Ge2Sc2Te5 in P-3m1, +2.4% biaxial strain parallel to (0001) by LDA -> energy relative to the unstrained cell 8.882 meV/atom, mean in-plane stress, positive in tension 2.113 GPa
AlP5N6 in P-6m2 by PBE+D3(BJ) -> formation energy 0.32 eV per atom
aluminum tantalum oxide (Al3TaO7) in Cmmm by PBE -> density 5.265 g/cm³, mean distance to the nearest neighbour 1.894 Å, lattice constant a 6.319 Å, lattice constant b 9.813 Å, lattice constant c 3.804 Å, mean distance from the Al site to its first shell of neighbours 2.167 Å
tin selenide (SnSe), freestanding sheet by HSE06 -> ionization potential 4.86 eV
CoRhAsBi in P3m1 by PET-OMat-S (machine-learned potential) -> lowest optical phonon at the zone centre (negative if imaginary) 100.9 cm⁻¹
ordered Ti0.5Zr0.5N in P-6m2, in the HfZrN2 lattice by r2SCAN -> net magnetic moment 0.19 μB per atom
aluminum nitride (AlN) in P63/mmc by optB88-vdW -> volume 15.2 Å³ per atom [observed: AlN (P63mc): volume = 10.43 Å³/atom (diffraction)]
Tl6TeO6 in R-3, +0.75% strain applied along the [1-100] axis by PET-OMat-S (machine-learned potential) -> volume 23.8 Å³ per atom
In4GaP2As3 in R3m by PBE -> volume 27.5 Å³ per atom
InSbSeTe2, freestanding sheet by HSEsol -> calculated band gap 0.65 eV
In6GeS in P-6m2 by MACE-MPA-0 (machine-learned potential) (remark: without LO-TO splitting) -> highest zone-center phonon frequency 248 cm⁻¹
wurtzite AlSb in P63mc by WC -> calculated smallest direct gap 0.888 eV [observed: AlSb (zincblende, F-43m): smallest direct gap = 2.2 eV (300 K)]
ordered Ge0.5Si0.5O2 in C2/c by PBEsol -> formation energy -2.25 eV per atom
Cu2NF in P-4m2, pressurized to 5 GPa by r2SCAN -> calculated band gap 0.00 eV
barium cobalt indium germanide (BaCo4In2Ge4) in I-42m by PBE -> net magnetic moment 0.00 μB per atom
SnSb2Te4, freestanding sheet by PBE (remark: without LO-TO splitting) -> highest zone-center phonon frequency 162 cm⁻¹
indium lithium oxide (InLi7O4) in C2/m by HSE03 -> calculated band gap 1.29 eV
HgZnTe2 in R3m by PBEsol -> volume 31.2 Å³ per atom
sodium lithium fluoride (NaLi2F3) in Immm, pressurized to 4.5 GPa by PBEsol -> volume 9.1 Å³ per atom
Cd2HfSiN4 in Pc by SevenNet-0 (machine-learned potential) (remark: without LO-TO splitting) -> highest zone-center phonon frequency 802 cm⁻¹
titanium vanadium oxide (TiV3O8) in P2/m, +1% equibiaxial strain in (001), other strain components zero by PBEsol -> density of states within about 0.4 eV of the Fermi level 0.488 states/eV per atom, spin polarisation near the Fermi level 81.35 %, largest spin moment on one atom 1.149 μB, energy relative to the unstrained cell 2.984 meV/atom, mean in-plane stress, positive in tension 5.289 GPa
ordered Sn0.25Ge0.625Si0.125 in P3m1 by PBEsol -> volume 25.2 Å³ per atom
hafnium nickel germanide (HfNiGe) in Pnma by PBE -> volume 15.4 Å³ per atom
ZnSnN2 in P-6m2 by PBEsol+D3(BJ) (remark: doubtful) -> density of states within about 0.2 eV of the Fermi level 0.106 states/eV per atom
A15 PtCr3, input structure in space group P42/mmc by rVV10 -> calculated band gap 0.00 eV
GaNb2C MAX phase by PBE -> formation energy -0.61 eV per atom
wurtzite CuI by PBE -> lattice constant a 4.288 Å, lattice constant c 7.059 Å, density 5.627 g/cm³, mean distance to the nearest neighbour 2.631 Å, shortest distance from I to its first shell of neighbours 2.631 Å, longest distance from I to its first shell of neighbours 2.633 Å [observed: a = 4.31 Å (β (wurtzite), high-temperature phase, stable 402-440 C, high-temperature X-ray diffraction); CuI (F-43m): density = 5.63 g/cm³ (298 K)]
cubic CaVO3 in Pm-3m by PBEsol (remark: doubtful) -> net magnetic moment 0.05 μB per atom
zircon VLuO4, +4.5% strain applied along the [001] axis by PBE (remark: without LO-TO splitting) -> highest zone-center phonon frequency 873 cm⁻¹ [observed: unstrained VLuO4 (I41/amd): highest zone-centre phonon = 899 cm⁻¹ (Raman)]
SnGe2Se2Te in P3m1, +1.5% strain applied along the [11-20] axis by CHGNet 0.3.0 (machine-learned potential) -> energy relative to the unstrained cell -0.275 meV/atom, uniaxial stress, positive in tension 0.002 GPa
zirconium chromium antimonide (Zr10CrSb5) in I422 by r2SCAN -> calculated band gap 0.00 eV
ordered In0.5Ga0.25Sc0.25N in Pm by r2SCAN -> hole mass (harmonic mean over directions) 0.443 m_e